CuSiO3 (copper metasilicate) [Pmma], +1% biaxial strain in the (001) plane | rVV10 (remark: not the ground state) | mean atomic volume 11.9 Å³/atom [experiment: unstrained CuSiO3 (R-3): volume = 15.50 Å³/atom (diffraction)]
MgHfZnGa [Pmmm], +2.25% biaxial strain in the (010) plane | GGA-PBEsol | mean atomic volume 17.6 Å³/atom
HfRuSi [Pnma] | GGA-PBEsol | mean atomic volume 15.5 Å³/atom
HgV2O6 (mercury(II) metavanadate) [Amm2] | GGA-PBEsol | mean atomic volume 17.7 Å³/atom [experiment: HgV2O6 (Pbca): volume = 11.81 Å³/atom (diffraction)]
Sr2Sc2O5 [P4/mmm] | r²SCAN | mean atomic volume 14.4 Å³/atom
Hf6Te3Se [Amm2] | r²SCAN+D3(BJ) | mean atomic volume 24.0 Å³/atom
LaYPt2 [Amm2] | HSE | mean atomic volume 23.7 Å³/atom
Sr2PtSe [R-3m] | vdW-DF-cx | mean atomic volume 29.3 Å³/atom
La2ZnSi [Pmc21] | GGA-PBEsol | mean atomic volume 25.4 Å³/atom
IrN2 (iridium pernitride) [P21/c], -1.2% uniaxial strain along [010] | GGA-PBEsol | mean atomic volume 9.0 Å³/atom
Ba2CaSrTaNbO9 [P3m1] | r²SCAN+D3(BJ) | mean atomic volume 15.1 Å³/atom
Sc2GaN3 [Pmmm] | PET-OMAD-S (machine-learned potential) | mean atomic volume 10.6 Å³/atom
WMoSi4 [P4/nmm] | GGA-PBEsol | mean atomic volume 13.3 Å³/atom
In2Al5Sb4As3 [R3m], at 2 GPa | r²SCAN | mean atomic volume 27.3 Å³/atom
AuZn5 [P-62m], at 7.5 GPa | DFT-LDA | mean atomic volume 13.1 Å³/atom
RbLi2ScSb2 [P-3m1] | AM05 | mean atomic volume 26.7 Å³/atom